- trigonal barium silicide [P-3m1], uniaxially strained by -2.4% along [0001]: HSE06 (remark: without LO-TO splitting) top optical phonon 409 cm⁻¹ [lab value: BaSi2 (orthorhombic, Pnma): highest zone-centre phonon 486 cm⁻¹ (film, Raman microscopy)]
- trilithium vanadate [I-42m]: HSE06 (remark: without LO-TO splitting) top optical phonon 866 cm⁻¹ [lab value: Li3VO4 (Pmn21): highest zone-centre phonon 884 cm⁻¹ (powder, infrared absorption)]
- 1T-stannic selenide, +2.25% shear deformation between [11-20] and [0001]: optB88-vdW (remark: without LO-TO splitting) top optical phonon 226 cm⁻¹
- NiAs-type IrSn [P63/mmc], +1.5% biaxial strain in the (11-20) plane: SOGGA (remark: without LO-TO splitting) top optical phonon 180 cm⁻¹
- HgCu2GeS2Te2 [Fmm2], ε_biax = -0.8% in the (010) plane: PBEsol (remark: without LO-TO splitting) top optical phonon 314 cm⁻¹
- NiSiO3 [R-3]: rigid-ion Morse (force field) (remark: without LO-TO splitting) top optical phonon 925 cm⁻¹
- RbAcS2 [P63/mmc]: PBEsol (remark: without LO-TO splitting) top optical phonon 246 cm⁻¹
- CuPtPd2 [P4/mmm]: r2SCAN (remark: without LO-TO splitting) top optical phonon 229 cm⁻¹
- TaV3N [Pm-3m]: SevenNet-0 (machine-learned potential) (remark: without LO-TO splitting) top optical phonon 517 cm⁻¹
- CaAl2S4 [R-3m], +1.5% shear strain between [1-100] and [0001]: PBEsol+D3(BJ) (remark: without LO-TO splitting) top optical phonon 596 cm⁻¹
- Rb2SeI4 [I4/mmm], in the K2SeI4 lattice: optB88-vdW (remark: without LO-TO splitting) top optical phonon 141 cm⁻¹
- Sn2AlMgBa [I-4m2], +1.5% shear deformation between [001] and [100]: PBEsol (remark: without LO-TO splitting) top optical phonon 238 cm⁻¹